| Formula | Space group | System | experiment | Theory | Remark | Result |
|---|---|---|---|---|---|---|
| Bi₂Te₃ | - | nanosheet, 2L, θ = 180°, Te atop Te | - | RPBE+D3 | - | ionisation energy 4.33 eV |
| VS₂ | - | nanosheet, bilayer, one layer rotated by 180°, S directly above V | - | LDA | - | DOS near EF (about ±0.2 eV) 0.908 states/eV per atom; highest spin magnetic moment among all atomic sites 0.011 Bohr magnetons; DOS spin polarization near EF -3.71 % |
| greenockite (CdS) | - | - | hole mass 0.8 m_e (wurtzite) | PBE | - | hole effective mass (harmonic mean over directions) 0.339 mₑ |
| tetragonal MnCoCuAl | P4mm | - | - | PBEsol | not the ground state | magnetic moment 1.10 Bohr magnetons per atom |
| hexagonal Zr₃O | P6₃22 | - | - | RPBE | - | theoretical energy band gap 0.00 eV |
| trigonal TaTiCN | P3m1 | - | - | PBE | - | formation enthalpy -0.82 eV atom⁻¹ |
| monoclinic Hf₂Zr₂CN₃ | Cm | 4/4 superlattice | - | r2SCAN | - | formation enthalpy -1.82 eV atom⁻¹ |
| Bi2Te2S | - | sheet | - | PBE+D3(BJ) | - | formation enthalpy -0.25 eV atom⁻¹ |
| rhombohedral ordered Sn₀.₅Si₀.₅ | R3̄m | - | - | r2SCAN | - | atomic volume 27.1 Å^3/atom |
| Ge₂P₂Te | - | nanosheet | - | PBE+D3(BJ) | - | workfunction 4.87 eV |
| Sr2ZrSnO6 | P4/mmm | - | - | MACE-MPA-0 (machine-learned potential) | - | atomic volume 14.3 Å^3/atom |
| monoclinic PdAs₂ | C2/c | - | - | PBE | doubtful: the k-points may have missed a band edge, or a crossing of bands | conduction-band effective mass 0.20 mₑ |
| rock-salt AlAs | Fm3̄m | - | AlAs (F-43m): volume 22.67 Å³/atom (diffraction) | PET-OMAD-S (machine-learned potential) | - | atomic volume 18.0 Å^3/atom |
| orthorhombic SbNbCS | Imm2 | - | - | AM05 | - | formation enthalpy -0.03 eV atom⁻¹ |
| WS₂ | - | nanosheet, 2L, θ = 180°, S atop S | - | PW91 | - | electron affinity χ 3.89 eV |
| trigonal ordered ZnTe₀.₂₅S₀.₂₅Se₀.₅ | P3m1 | 1/1 superlattice | - | Stillinger-Weber (force field) | - | second-order elastic constant C44 30.57 GPa; Hill-averaged Poisson ratio 0.320; longitudinal sound speed in the polycrystalline material 5.184 km/s; isotropic aggregate VS 2.668 km/s; elastic-constant Debye temperature TD 309.8 K |